Formula, Symmetry, Functional, Result, experimental value
La2SF4, "R-3m, #166", r2SCAN meta-GGA, largest Brillouin scattering figure of merit n⁷p²/ρv 46.7 10⁻⁹ m² s/kg; orientation-averaged dn/dp 1.97 10⁻³ per GPa; max. stress optical coefficient (SOC) 8.9 per TPa; highest AO figure of merit for longitudinal acoustic waves 1.65 10⁻¹⁵ s³/kg, -
Li2MgB2, "R-3m, #166", linear response in r2SCAN, EPC constant λ 0.45, -
ScMgRhPt, "P4_2/mmc, #131", r2SCAN meta-GGA, D_calc 9.50 g cm⁻³; E_hull (compound itself excluded from the hull) -11 meV per atom; cohesive energy per atom 5.23 eV/atom; total density of states (TDOS) at EF 0.32 per eV per atom, -
HfZr3OCl4, R3m, r2SCAN+rVV10, −Re(ε)/Im(ε) at a wavelength of 633 nm 0.00; reflectance at 633 nm 34 %, -
Ba3Sc2H2O5, I4/mmm, r2SCAN meta-GGA, ion-clamped dielectric constant (r²SCAN) 4.13, -
CuPt-ordered Ga2AsP, R3m, "an independent-particle absorption spectrum (r2SCAN, shifted to HSE06's gap)", absorption onset (α = 1 μm⁻¹) 2.09 eV; IPA optical dielectric constant 9.66; difference in optical absorption threshold between polarizations 0.01 eV; calculated optical absorption edge minus bandgap 0.23 eV, -
AgGaSe2, P-4m2, r2SCAN+rVV10, V/N 24 Å3/atom, AgGaSe2 (I-42d): volume = 24.42 Å³/atom (diffraction)
PdSn, "Pm-3m, #221", GGA-PBE, D_calc 9.77 g cm⁻³; E_hull (compound itself excluded from the hull) 163 meV per atom; cohesive energy per atom 3.80 eV/atom; total density of states (TDOS) at EF 0.47 per eV per atom, -
Li4CdP2, "Pmm2, #25", HSE06 hybrid DFT, calculated bandgap 1.9 eV, -
Cu2UO2Cl4, I4/m, "an independent-particle absorption spectrum (r2SCAN+D4, shifted to HSE06's gap)", IPA optical dielectric constant 3.71; static birefringence Δn (IPA) 0.112; n(0) (IPA) 1.93; calculated optical absorption edge minus bandgap 0.03 eV, -
NaCuH3, "Pm-3m, #221", GGA-PBEsol, V/N 8 Å3/atom, -
Mg2TiSiO6, "R-3, #148", HSE06 hybrid DFT, E_form -2.9 eV/atom, -